Calculated properties

rhombohedral In2LiRbO4 (space group R-3m); r2SCAN; ΔHf: -1.8 eV atom⁻¹
SrSn2S3 (space group P-3m1); r2SCAN; ΔHf: -1.0 eV atom⁻¹
tetragonal Ir2Rh3CoP3 (space group P4/nmm); r2SCAN; ΔHf: -0.6 eV atom⁻¹
rocksalt potassium fluoride; r2SCAN+rVV10; ΔHf: -3.0 eV atom⁻¹; vs measured: formation enthalpy = -134.46 kcal/mol (rock-salt)
AgTaF6 (space group P42/mcm); r2SCAN; ΔHf: -3.0 eV atom⁻¹
FeAl2 (space group Fm-3m); r2SCAN; ΔHf: 0.1 eV atom⁻¹; vs measured: FeAl2 (P-1): formation enthalpy = -81.59 kJ/mol (298 K)
orthorhombic IrHo3 (space group Pnma); r2SCAN; ΔHf: -0.7 eV atom⁻¹
BaPd2 (space group P6/mmm), no spin; r2SCAN+rVV10; ΔHf: -0.5 eV atom⁻¹
orthorhombic Ga3Rh (space group Cmcm); r2SCAN; ΔHf: -0.4 eV atom⁻¹; vs measured: Ga3Rh (P42/mnm): formation enthalpy = -179.6 kJ/mol (powder, high-temperature direct synthesis calorimetry)
monoclinic Rh3LaB2 (space group C2/m); r2SCAN; ΔHf: -0.5 eV atom⁻¹
rhombohedral Ru5V2TiGe2 (space group R3m); r2SCAN; ΔHf: -0.5 eV atom⁻¹
LiPaO3 (space group Cmcm); r2SCAN+rVV10; ΔHf: -3.5 eV atom⁻¹
Rb2MgCl4 (space group I4/mmm); r2SCAN+rVV10; ΔHf: -2.3 eV atom⁻¹
cubic Hg3Zr (space group Pm-3m); PBE; ΔHf: -0.1 eV atom⁻¹
orthorhombic MgSrH4 (space group Cmc21); rev-vdW-DF2; ΔHf: -0.5 eV atom⁻¹
monoclinic Co2K2O3 (space group C2); r2SCAN+U; ΔHf: -1.3 eV atom⁻¹
BiCuW2O8 (space group C2/c); r2SCAN; ΔHf: -1.9 eV atom⁻¹
CeRuGe (space group P4/nmm); r2SCAN; ΔHf: -0.7 eV atom⁻¹
orthorhombic Ni2LaAsN (space group Cmcm); r2SCAN; ΔHf: -0.8 eV atom⁻¹
perovskite rubidium calcium hydride; r2SCAN; ΔHf: -0.5 eV atom⁻¹
orthorhombic ZrPbCsF7 (space group Cmc21); r2SCAN; ΔHf: -3.4 eV atom⁻¹
monoclinic ZnNa4O3 (space group C2/m); r2SCAN; ΔHf: -1.4 eV atom⁻¹
RaMg2Bi2 (space group P-3m1); r2SCAN+rVV10; ΔHf: -0.7 eV atom⁻¹
α-aluminium fluoride; r2SCAN+rVV10; ΔHf: -3.9 eV atom⁻¹; vs measured: formation enthalpy = -1504 kJ/mol, or -3.897 eV/atom (298 K)